DSH gives GeS2 (Pna21) (on the lattice of SiS2) a calculated lowest direct band-gap energy E_dir of 4.062 eV.
Measurements on ZnSnO3 (R-3) find a band gap of 3.7 eV (powder, optical absorption). LDA gives ilmenite ZnSnO3 a calculated lowest direct band-gap energy E_dir of 1.620 eV.
revPBE0 gives Hf2SnSiO8 (No. 35) (at the lattice parameters of Hf2SnTiO8) a calculated lowest direct band-gap energy E_dir of 4.929 eV.
When unstrained SrAl2O4 (P21) is measured, the band gap is 6.5 eV. HSE06 gives strontium aluminum oxide (SrAl2O4) (No. 5) (+1.5% equibiaxial strain in (010), other strain components zero) a calculated lowest direct band-gap energy E_dir of 5.865 eV.
r²SCAN+rVV10 predicts that ZnBiI (Cmcm) has a calculated lowest direct band-gap energy E_dir of 0.179 eV.
revPBE0 gives SnZr3SSe7 (No. 156) a calculated lowest direct band-gap energy E_dir of 2.446 eV.
HSE06 predicts that rubidium gold hydride (Rb2AuH5) (No. 107) (under biaxial strain of +3.6% in the (001) plane) has a calculated lowest direct band-gap energy E_dir of 2.628 eV, a strain energy E_s of 3.417 meV atom⁻¹ and an average in-plane stress (tensile positive) of 0.732 GPa.
TPSSh predicts that sodium thallium cadmium selenide (NaTlCdSe2) (No. 12) (at the lattice parameters of NaTlCdTe2) has a calculated lowest direct band-gap energy E_dir of 1.617 eV.
r2SCAN predicts that Ge3SnO6 (No. 148) (remark: doubtful) has a calculated lowest direct band-gap energy E_dir of 1.482 eV.
HSE06 predicts that SnC (P3m1) (+2.4% biaxial strain in the (0001) plane, other dimensions held) has a calculated lowest direct band-gap energy E_dir of 1.273 eV.
PBE0-1/3 predicts that InAl2NP2 (No. 44) (+3% equibiaxial strain in (001), other strain components zero) has a calculated lowest direct band-gap energy E_dir of 2.723 eV.
r2SCAN predicts that Ag4Zn2Si2Se3S5 (No. 1) (under uniaxial strain of +4.5% in the [100] direction, other dimensions fixed) has a calculated lowest direct band-gap energy E_dir of 1.769 eV.
vdW-DF2 predicts that SrGeS2 (No. 166) has a calculated lowest direct band-gap energy E_dir of 1.724 eV.
HSE06 gives copper tin telluride (Cu2SnTe3) (No. 44) (under 1.5 GPa pressure) (remark: doubtful) a calculated lowest direct band-gap energy E_dir of 0.356 eV.
HSE06 gives magnesium zinc indium oxide (MgZn2In2O6) (No. 160) (under biaxial strain of -1% in the (11-20) plane) a calculated lowest direct band-gap energy E_dir of 2.728 eV.
HSE06 gives magnesium cadmium oxide (MgCdO2) (No. 59) (at the lattice parameters of MgZnO2) a calculated lowest direct band-gap energy E_dir of 4.221 eV.
optB88-vdW gives HfPtS4 (P-3m1) (-1% biaxial strain in the (0001) plane) a calculated lowest direct band-gap energy E_dir of 1.334 eV.
In the lab, Mg2Si (Fm-3m) shows a smallest direct gap of 2.27 eV (antifluorite, E0 transition at k = 0, tentative assignment, electroreflectance). HSE12s gives magnesium silicide (Mg2Si) (No. 225) a calculated lowest direct band-gap energy E_dir of 2.552 eV.
sX-LDA predicts that Ga4P3As (No. 25) has a calculated lowest direct band-gap energy E_dir of 1.765 eV.
TASK gives MgCu2In2S5 (Cm) (+4.5% biaxial strain in the (010) plane, other dimensions held) a calculated lowest direct band-gap energy E_dir of 0.538 eV.
GW (G₀W₀@r²SCAN) predicts that Ag3SbSe3 (No. 161) has a calculated lowest direct band-gap energy E_dir of 2.071 eV.
HSE12s gives SnSi7 (P-4m2) (+0.5% biaxial strain in the (001) plane) a calculated lowest direct band-gap energy E_dir of 0.839 eV.
PBEsol predicts that Hg3S2Se (C2/c) has a calculated lowest direct band-gap energy E_dir of 1.164 eV.
MGGAC gives rubidium silver selenide (RbAg3Se2) (No. 164) (at the lattice parameters of CsAg3Se2) a calculated lowest direct band-gap energy E_dir of 2.562 eV.
In the lab, ZnS (sphalerite, F-43m) shows a band gap of 3.6 eV (at Γ). DSH gives 18R-ZnS (R3m) a calculated lowest direct band-gap energy E_dir of 3.991 eV.
PBEsol gives sodium gold barium selenide (NaAuBaSe2) (No. 13) (at the lattice parameters of NaAuPbSe2) a calculated lowest direct band-gap energy E_dir of 2.238 eV.
r²SCAN-L gives AsOF (No. 33) (+2% axial strain in the [001] direction) a calculated lowest direct band-gap energy E_dir of 4.407 eV.
PBEsol gives platinum arsenide (PtAs2) (No. 15) a calculated lowest direct band-gap energy E_dir of 0.502 eV.
HSE06 gives LaTeF (No. 194) a calculated lowest direct band-gap energy E_dir of 1.657 eV.
evGW0@r²SCAN predicts that MgCO3 (P321) (-1% uniaxial strain along [0001]) has a calculated lowest direct band-gap energy E_dir of 9.064 eV.
HSE06 gives magnesium zinc sulfide (MgZn5S6) (No. 156) a calculated lowest direct band-gap energy E_dir of 3.507 eV.
Measurements on PbSnO3 (Fd-3m) find a band gap of 2.8 eV (powder, UV-vis diffuse reflectance). HSEsol+SOC predicts that lead tin oxide (PbSnO3) (No. 148) has a calculated lowest direct band-gap energy E_dir of 4.268 eV.